Simulation summary

[GGA-PBEsol] orthorhombic YPtAlGe (Cmcm), -1.5% biaxial strain in the (001) plane: V/N = 18.7 Å³/atom
[r2SCAN+rVV10] trigonal Hf₂SnS₃Se₃ (P3m1): lattice parameter a = 3.699 Å, cell length c = 18.18 Å, ρ = 6.233 g/cc, mean nearest-neighbor separation = 2.607 Å
[PBEsol+DMFT] tetragonal ScTi₂BiO₆ (I4mm): highest long-lived on-site d-electron moment in the paramagnetic (PM) phase = 0.940 μ_B, maximum equal-time d-shell moment = 1.397 μ_B, mass enhancement m*/m = 4.162
[HSE] orthorhombic MnAl₆, -2.4% uniaxial strain along [010], other dimensions held: density of states within about 0.4 eV of the Fermi energy = 0.204 states/eV per atom, E_strain = 6.415 meV per atom, uniaxial tensile stress (negative in compression) = -5.856 GPa
[RPA@r2SCAN] trigonal CaBiPO₆ (P312): E_form = -1.91 eV/atom
[PET-OMat-S (machine-learned potential)] hexagonal TiMoInC (P6₃mc): V/N = 14.8 Å³/atom
[r²SCAN] monoclinic MnTiVO₄ (Cm), +1.6% biaxial strain in the (010) plane, other dimensions held: magnetic moment = 0.39 μB per atom
[HSE] tetragonal Ba₂NiPtRu₂Ge₄ (P4̄m2), +2.25% biaxial strain in the (001) plane: calculated VBM–CBM gap = 0.00 eV
[PBE0] Ca3SiO (Pnma): calculated direct gap E_g,dir = 1.228 eV [lab value: band gap 0.87 eV (powder, diffuse reflectance)]
[PET-OMAD-S (machine-learned potential)] tetragonal Ti₅ZnSi₂ (I4/mmm): V/N = 14.8 Å³/atom
[GGA-PBEsol] rhombohedral Mg₃VNi₄ (R3̄m), -2.4% uniaxial strain along [11-20]: V/N = 13.0 Å³/atom
[TASK] cubic NaTaO3 (Pm-3m) (remark: doubtful): electron effective mass m* = 0.44 m₀
[GGA-PBEsol] tetragonal Ti₆CoPt (I4/mmm), -1% biaxial strain in the (001) plane (remark: doubtful: the average over energy may be far from the value at the Fermi level itself, and can even change the other way): density of states within about 0.2 eV of the Fermi energy = 1.177 states/eV per atom
[r²SCAN] monoclinic Ti₆NbAl₅ (P2/m), +4.5% shear strain between [100] and [010]: mean nearest-neighbor separation = 2.736 Å, shortest Al–neighbor distance in the first coordination shell = 2.729 Å, distance from aluminum to the furthest atom in its first coordination sphere = 3.027 Å
[r²SCAN] orthorhombic Ti₃V₂Hf₃ (Immm), at 4 GPa: distance from titanium to the furthest atom in its first coordination sphere = 3.509 Å, volumetric change = -3.169 %
[LDA] CS2 (P42/mnm): V/N = 22.8 Å³/atom
[WC] Au2ZnIn3 (Pn-3m), on the lattice of Au2Al3Zn (remark: doubtful): density of states within about 0.4 eV of the Fermi energy = 0.323 states/eV per atom
[LDA] tetragonal FePt₆Zn (P4/mmm): magnetic moment = 0.50 μB per atom
[HISS] La2CCl2 (P-3m1): calculated direct gap E_g,dir = 1.391 eV, hole effective mass m_h* harmonically averaged over directions = 2.156 m₀
[HSE] monoclinic Sr₂MgSn₃ (Cm): density of states within about 0.2 eV of the Fermi energy = 0.169 states/eV per atom
[SevenNet-l3i5 (machine-learned potential)] rhombohedral NdAlH₆ (R3̄m) (remark: not the ground state): V/N = 9.3 Å³/atom
[GGA-PBEsol] LaLuAl2O6 (P4/mmm): calculated VBM–CBM gap = 3.15 eV
[LDA (VWN)] rhombohedral LaPdCuCd (R3m): density of states within about 0.2 eV of the Fermi energy = 0.567 states/eV per atom, ⟨v_F⟩ = 5.031 10⁵ m/s
[HSE06+D3(BJ)] monoclinic C₈H₂₀Cl₄Se₂Sn (P2₁/c), at 2 GPa: calculated direct gap E_g,dir = 3.735 eV
[PET-OMat-S (machine-learned potential)] tetragonal Mn₃Co (I4/mmm): polycrystalline shear modulus in the Voigt-Reuss-Hill approximation = 101.7 GPa, E_VRH = 237.9 GPa, second-order elastic constant C11 = 192.4 GPa, second-order elastic constant C12 = 75.99 GPa, second-order elastic constant C13 = 89.83 GPa, second-order elastic constant C33 = 183.9 GPa
[MACE-MPA-0 (machine-learned potential)] tetragonal AgAlSnO₄ (I4̄) (remark: without LO-TO splitting): maximum zone-center phonon frequency (no LO-TO splitting) = 793 cm⁻¹
[GGA-PBEsol] tetragonal Pt₅SnSb (P4/mmm), at 3 GPa: V/N = 17.1 Å³/atom
[GGA-PBEsol] beta-Ge3N4 (P63/m), +1.2% shear strain between [1-100] and [11-20] (remark: doubtful: two programs disagree under PBEsol): hole effective mass m_h* harmonically averaged over directions = 5.787 m₀
[SevenNet-0 (machine-learned potential)] CoAl8 (I4/mmm): V/N = 15.4 Å³/atom
[vdW-DF3-opt2] Cs2YScS4 (P-3m1): electron effective mass m* = 0.58 m₀
[LDA] icosahedral boron arsenide (B₆As), +0.75% shear strain between [0001] and [11-20]: E_strain = 0.286 meV per atom, shear stress = 1.363 GPa
[PET-OMat-S (machine-learned potential)] tetragonal Co₃Pt₂Si₅ (P4/mmm): E_form = -0.30 eV/atom